Computed values

Within HSE06, MgCdCoAs2O8 (P1) is found to have a calculated band gap of 3.22 eV.

Within r²SCAN, the lithium chromium telluride LiCrTe2 (P-3m1) (spins parallel) is found to have a net magnetic moment of 0.75 μB per atom.

NbCo3NiAg (Cc) was studied in r²SCAN, where its density of states within about 0.4 eV of the Fermi level equals 0.843 states/eV per atom, its spin polarisation near the Fermi level equals -39.09 % and its largest spin moment on one atom equals 1.734 μB.

the indium selenide In3Se4 (R-3m) (at 4 GPa) was studied in r2SCAN+D3(BJ), where its change in volume equals -7.458 %.

Within HISS, Heusler UNi2In (+1.2% biaxial strain in the (001) plane) is found to have a calculated band gap of 0.00 eV. As measured, unstrained UNi2In (MnCu2Al type, Fm-3m) has a band gap of 0 eV (a metal, no gap).

Within r²SCAN, Pt5Ni7 intermetallic (P2) is found to have a calculated band gap of 0.00 eV.

ScMnPt2 intermetallic (P4/mmm) (-3.6% biaxial strain in the (001) plane, other dimensions held) was studied in TM, where its density of states within about 0.2 eV of the Fermi level equals 0.384 states/eV per atom, its mean Fermi velocity equals 4.718 10⁵ m/s, its spin polarisation near the Fermi level equals -69.42 % and its largest spin moment on one atom equals 3.500 μB.

In6N4PAs (P3m1) was studied in SevenNet-0 (machine-learned potential), where its elastic constant C44 equals 1.94 GPa, its Poisson's ratio (Hill average) equals 0.443, its Vickers hardness (empirical estimate) equals 1.404 GPa, its longitudinal speed of sound in a polycrystal equals 3.886 km/s, its transverse speed of sound in a polycrystal equals 1.241 km/s and its elastic Debye temperature equals 156.3 K.

Rh3Pt4 intermetallic (Immm) (-2.4% uniaxial strain along [001]) was studied in r²SCAN, where its density of states within about 0.2 eV of the Fermi level equals 1.703 states/eV per atom, its energy relative to the unstrained cell equals 8.656 meV/atom and its uniaxial stress, positive in tension equals -8.447 GPa.

Mg3Zn5S6Te2 (P3m1) was studied in PBEsol, where its lowest optical phonon at the zone centre (negative if imaginary) equals 21.13 cm⁻¹.

Within TASK, a 2D form of InSiTe3 (+3% biaxial strain in its plane) is found to have an electron affinity of 4.26 eV.

Within SevenNet-l3i5 (machine-learned potential), the scandium copper oxide ScCu2O4 (I4_1/a) (remark: without LO-TO splitting) is found to have a highest zone-center phonon frequency of 600 cm⁻¹.

Within PBEsol, Pd2Co3Pt2Ni intermetallic (I-4m2) is found to have a net magnetic moment of 0.97 μB per atom.

Within PET-OMat-S (machine-learned potential), the magnesium scandium tungsten oxide Mg2ScWO6 (R3) (R3 order with 12% unlike pairs) is found to have a volume of 12.3 Å³ per atom.

Within HSE06, ZnSiAs2 (Pna21) is found to have a calculated band gap of 1.75 eV. When ZnSiAs2 (I-42d) is measured, the band gap is 1.7 eV.

Li6MoO6 (R-3) was studied in r²SCAN, where its lowest optical phonon at the zone centre (negative if imaginary) equals 182.6 cm⁻¹, its mean electronic relative permittivity equals 3.685, its long-wavelength refractive index (mean over directions) equals 1.920 and its birefringence (extraordinary less ordinary index) equals -0.024.

the platinum nickel silicide PtNiSi2 (Pm) (+0.8% biaxial strain in the (001) plane) was studied in PBEsol, where its volume equals 13.5 Å³ per atom.

Ga2SiSe (I-42d) was studied in HLE16, where its hole mass (harmonic mean over directions) equals 0.322 m_e and its median energy of the optical transitions equals 4.074 eV.

Within r²SCAN, Li2SiWO6 (R-3) (R-3 order with 0% unlike pairs) is found to have a volume of 10.0 Å³ per atom.

Within PBEsol, pyrochlore Ca2Ta2O7 (-1.6% uniaxial strain along [111]) is found to have a hole mass (harmonic mean over directions) of 1.590 m_e, an energy relative to the unstrained cell of 2.999 meV/atom and a uniaxial stress, positive in tension of -4.392 GPa.

Within WC, EuHCl (P4/nmm) (+1% uniaxial strain along [110]) is found to have a net magnetic moment of 2.33 μB per atom.

the barium indium aluminum fluoride BaInAlF6 (P312) was studied in r²SCAN, where its mean electron effective mass equals 0.97 electron masses.

Sc2TeSe (P4/mmm) was studied in PET-OMAD-S (machine-learned potential), where its volume equals 22.1 Å³ per atom.

Within PET-OMat-S (machine-learned potential), La3Au3Al4Ga2 intermetallic (Cm) (+1.8% shear strain between [001] and [010]) is found to have an energy relative to the unstrained cell of 0.586 meV/atom and a shear stress of 0.476 GPa.